First-principles data

## LiCaAlF6 (LiCAF)
DFT-PBE results
cell volume per atom: 12.1 Å³/atom
measured: volume 11.63 Å³/atom (diffraction)

## cubic ordered SrBr0.5Cl1.5 [No. 224]
DFT-r2SCAN results
heat of formation: -2.73 eV per atom

## Ni3AuSi6 [R-3m]
DFT-r2SCAN results
theoretical density: 6.59 g/cc
signed distance to the hull of all other phases (positive above): -9 meV per atom
atomisation energy per atom: 4.88 eV per atom
DOS at the Fermi level: 0.15 per eV per atom

## monoclinic titanium iron silicide Ti2FeSi2 [No. 12]
DFT-r2SCAN results
max. atomic moment: 1.06 μ_B
magnetisation μ0M: 0.00 T
magnitude of the spin polarisation of the Fermi-level density of states: 0.0 %
ferromagnetic stabilization energy relative to the lowest competing magnetic order: -19 meV per magnetic atom

## rhombohedral bismuth gallium sulfide BiGa3S6 [No. 146]
DFT-r2SCAN results
magnetization M: 0.00 μB per atom

## LuHfB8 [Cmmm]
DFT-r2SCAN results
heat of formation: -0.46 eV per atom

## rhombohedral TlZn3PS3 [No. 160]
r2SCAN+rVV10 results
cell volume per atom: 21.3 Å³/atom

## triclinic KAuBr3Cl [No. 2]
r2SCAN+rVV10 results
heat of formation: -0.92 eV per atom

## rhombohedral Fe-Ni-Pd compound Fe2Ni3Pd3 [No. 166]
DFT-r2SCAN results
theoretical density: 9.85 g/cc
atomisation energy per atom: 4.52 eV per atom
DOS at the Fermi level: 0.624 per eV per atom

## CuAl2-type Mo2B
DFT-PBE results
cell volume per atom: 12.2 Å³/atom
measured: volume 12.15 Å³/atom (diffraction)

## monoclinic calcium chromium vanadium oxide Ca2CrVO6 [No. 14]
a study of an altermagnet's splitting in HSE06 (with r2SCAN+U's k-mesh correction) results
remark: from a coarse k-mesh
HSE06-calculated average altermagnetic (AM) splitting of opposite-spin bands: 0.014 eV

## cubic rubidium mercury iron fluoride RbHgFeF6 [No. 216], transition: Néel
r2SCAN+U fit to orders, mean field results
mean-field Néel temperature T_N from energy mapping: 43 K

## tetragonal barium copper phosphide BaCu2P4 [No. 139]
DFT-PBE results
heat of formation: -0.46 eV per atom

## hexagonal nickel cobalt selenide Ni2CoSe3 [No. 193]
r2SCAN+rVV10 results
K0: 97 GPa

## tetragonal strontium calcium platinum arsenide SrCaPtAs [No. 129]
DFT-PBE results
cell volume per atom: 24.4 Å³/atom

## rhombohedral tungsten molybdenum sulfide WMoS3 [No. 160]
r2SCAN+rVV10 results
calculated E_gap: 0.00 eV

## distorted rutile MoO2, spin-paired calculation
r2SCAN+U+rVV10 results
theoretical density: 6.49 g/cc
DOS at the Fermi level: 0.137 per eV per atom
measured: MoO2 (distorted rutile, P21/c): density 6.47 g/cm³

## tetragonal ThSeS [No. 129]
r2SCAN+rVV10 results
K0: 92 GPa

## TbOF [R-3m]
DFT-r2SCAN results
remark: 4f levels left out
calculated E_gap: 5.45 eV

## cubic sodium iron oxide NaFeO3 [No. 227]
r2SCAN+U results
cell volume per atom: 11.3 Å³/atom

## orthorhombic CsMnSeS [No. 71]
DFT-r2SCAN results
cell volume per atom: 32.1 Å³/atom

## monoclinic thallium copper telluride TlCu3Te2 [No. 12]
DFT-r2SCAN results
cell volume per atom: 23.0 Å³/atom

## tetragonal ordered Mg0.25Hg0.75Se [No. 121]
r2SCAN+rVV10 results
G: 13 GPa
elastic modulus: 37 GPa

## monoclinic Ba(OH)2·2H2O [No. 8]
r2SCAN+rVV10 results
theoretical density: 3.33 g/cc
signed distance to the hull of all other phases (positive above): 35 meV per atom
atomisation energy per atom: 3.98 eV per atom